| Compound | Symmetry | Case | experiment | Functional | Remark | Result |
|---|---|---|---|---|---|---|
| (111) antifluorite Li2Se surface | - | 6.9-Å-thick slab | - | PBEsol+D3(BJ) | - | ionization energy 4.4 eV |
| (11-20) trigonal Ga3AsSb2 surface | P3m1 | 8.5-Å-thick slab | - | PBE | doubtful: it includes the strain energy of another functional's geometry | surface energy 0.4 J/m2 |
| orthorhombic YScIn4Al2N8 | Fmm2 | - | - | PBE | doubtful: the cell and its end members may not have kept one structure | energy of mixing from ScIn2AlN4 and YIn2AlN4 in the Pmm2 structure 2.434 meV/atom |
| orthorhombic Sc3InN4 | Pmmm | - | - | r2SCAN | - | calculated widest gap near the Fermi level 1.075 eV; calculated gap between filled and empty levels 1.075 eV |
| monoclinic PtPdSe4 | P2_1/c | - | - | HSE06@PBE | - | calculated smallest direct gap 1.317 eV |
| orthorhombic Lu2TaNbO8 | Immm | - | - | MACE-MPA-0 (machine-learned potential) | - | formation energy -3.3 eV/atom |
| cubic MgO | Fm-3m | neutral F in an interstitial position, supercell of 54 atoms | undoped MgO (Fm-3m): band gap = 7.8 eV (direct) | PBEsol | - | calculated widest gap near the Fermi level 2.604 eV; calculated gap between filled and empty levels 1.104 eV |
| monoclinic Hf2ZrSe4Te2 | C2/m | - | - | PET-OMat-S (machine-learned potential) | doubtful: it includes the strain energy of another functional's geometry | formation energy -1.2 eV/atom |
| geikielite (MgTiO3) | R-3 | - | volume = 10.25 Å³/atom (diffraction) | r2SCAN | - | volume 10 Å³/atom |
| BiSbTe3 | - | neutral Bi monovacancy in a sheet, 20-atom simulation cell, with respect to the elemental phases | - | PBEsol | doubtful: the cell, or its vacuum, may be too small for this result | formation energy 2.0 eV |
| rhombohedral PdNi | R-3m | In incorporated on the Pd sublattice, In doping level: 25% | - | LDA | - | density of states within about 0.4 eV of the Fermi level 1.276 states/eV per atom; spin polarisation near the Fermi level -35.25 %; largest spin moment on one atom 0.445 μB |
| TiS2 | P-3m1 | sheet, 5 layers | - | PBE+D3(BJ) | - | mean distance to the nearest neighbour 2.412 Å; height between the outermost atoms 25.14 Å; mean spacing of the layers 5.567 Å |